{"formula": "ScInAlGaN4", "sg": "Imma, #74", "case": "+1.6% biaxial strain in the (010) plane, other dimensions held", "xc": "DFT (LDA)", "computed smallest direct gap [eV]": 1.823}
{"formula": "LaYH6O6", "sg": "P-6, #174", "xc": "DFT-r2SCAN", "hole mass (harmonic mean over directions) [m_e]": 1.076}
{"formula": "Sr6Ru2ZnO12", "sg": "C2/m, #12", "case": "-2.4% biaxial strain in the (001) plane", "xc": "DFT-PBEsol", "energy relative to the unstrained cell [meV/atom]": 12.86, "mean in-plane stress, positive in tension [GPa]": -6.497}
{"formula": "CdPbSSe", "sg": "R3m, #160", "xc": "AM05", "volume [Å³/atom]": 24.3}
{"formula": "Sn2PtS4Se2", "case": "sheet", "xc": "DFT-PBE", "lattice constant a [Å]": 3.727, "lattice constant b [Å]": 19.23, "mean distance to the nearest neighbour [Å]": 2.503, "height between the outermost atoms [Å]": 3.015, "shortest distance from Se to its first shell of neighbours [Å]": 2.531, "longest distance from Se to its first shell of neighbours [Å]": 2.714}
{"formula": "Sc3Al2InN6", "sg": "P-1", "case": "P-1 order with 36% unlike pairs", "xc": "DFT-PBEsol", "computed band gap [eV]": 1.27}
{"formula": "Ca3Ru2", "sg": "P4132", "xc": "SevenNet-l3i5 (machine-learned potential)", "lowest optical phonon at the zone centre (negative if imaginary) [cm⁻¹]": -56.83}
{"formula": "MgZnSSe", "sg": "P3m1, #156", "case": "+2.4% biaxial strain in the (0001) plane, other dimensions held", "xc": "DFT-PBEsol", "lowest optical phonon at the zone centre (negative if imaginary) [cm⁻¹]": 70.56, "mean electronic relative permittivity": 5.568, "long-wavelength refractive index (mean over directions)": 2.360}
{"formula": "Cd2ZnS2Se", "sg": "P3m1", "case": "+2.4% uniaxial strain along [11-20]", "xc": "DFT-PBE", "remark": "doubtful", "static dielectric constant": 10.8}
{"formula": "ScGe2SbTe5", "sg": "P3m1", "xc": "r2SCAN+rVV10", "hole mass (harmonic mean over directions) [m_e]": 0.085}
{"formula": "SrCaRu2O6", "sg": "I-42m, #121", "case": "-0.8% biaxial strain in the (001) plane", "xc": "DFT-r2SCAN", "lattice constant a [Å]": 5.410, "lattice constant c [Å]": 8.008, "density [g/cm³]": 6.034, "mean distance to the nearest neighbour [Å]": 2.077, "shortest distance from O to its first shell of neighbours [Å]": 1.969, "longest distance from O to its first shell of neighbours [Å]": 2.002}
{"formula": "LaYO3", "sg": "P3m1", "xc": "SCAN", "remark": "doubtful", "hole mass (harmonic mean over directions) [m_e]": 1.206}
{"formula": "Ge3C", "sg": "P-4m2, #115", "case": "+2.4% biaxial strain in the (110) plane", "xc": "DFT-PBE", "density of states within about 0.2 eV of the Fermi level [states/eV per atom]": 0.098}
{"formula": "GaAlNP", "sg": "Pmm2", "case": "-2% biaxial strain in the (001) plane", "xc": "DFT-PBEsol", "longest distance from Ga to its first shell of neighbours [Å]": 2.262, "strain normal to the (001) plane [%]": 2.267}
{"formula": "TaNb2Ru9", "sg": "Cmmm, #65", "xc": "DFT-r2SCAN", "formation energy [eV/atom]": -0.17}
{"formula": "TlBPAs", "sg": "R3m, #160", "xc": "HSEsol+SOC", "computed band gap [eV]": 0.00}
{"formula": "Mg2CdZn3O6", "sg": "Pmmm, #47", "case": "+1.6% biaxial strain in the (001) plane", "xc": "DFT-PBEsol", "computed smallest direct gap [eV]": 1.162}
{"formula": "NiAl", "sg": "R-3m, #166", "case": "+3% biaxial strain in the (0001) plane", "xc": "MEAM (force field)", "volume [Å³/atom]": 13.2, "experimental value": "unstrained NiAl (Pm-3m): volume = 11.96 Å³/atom (diffraction)"}
{"formula": "InGa3P4", "sg": "P3m1", "xc": "GFN1-xTB (tight binding)", "shear modulus (Hill average) [GPa]": 35.83, "Young's modulus (Hill average) [GPa]": 92.14, "elastic constant C11 [GPa]": 120.2, "elastic constant C12 [GPa]": 49.98, "elastic constant C13 [GPa]": 38.16, "elastic constant C33 [GPa]": 153.5}
{"formula": "Mn2Sb", "sg": "P4/nmm, #129", "xc": "DFT-PBE", "remark": "not the ground state", "density of states within about 0.2 eV of the Fermi level [states/eV per atom]": 0.840, "spin polarisation near the Fermi level [%]": -40.01, "largest spin moment on one atom [μB]": 3.475, "experimental value": "ordered moment = 2.1 μB (for Mn, site I, neutron diffraction)"}
{"formula": "Sr2CoMnO5", "sg": "P4/mmm", "case": "+2.4% uniaxial strain along [001]", "xc": "revPBE", "computed band gap [eV]": 0.00}
{"formula": "HfZrO4", "sg": "I4_1md, #109", "xc": "SevenNet-l3i5 (machine-learned potential)", "volume [Å³/atom]": 11.5}
{"formula": "AlB2N2As", "sg": "Cm, #8", "xc": "rVV10", "formation energy [eV/atom]": -0.44}
{"formula": "BiSb3Se4Te2", "sg": "Pm", "case": "+3% biaxial strain in the (001) plane", "xc": "TPSS", "remark": "doubtful: the gap is so narrow that the bands may be inverted", "electron effective mass [m_e]": 0.12}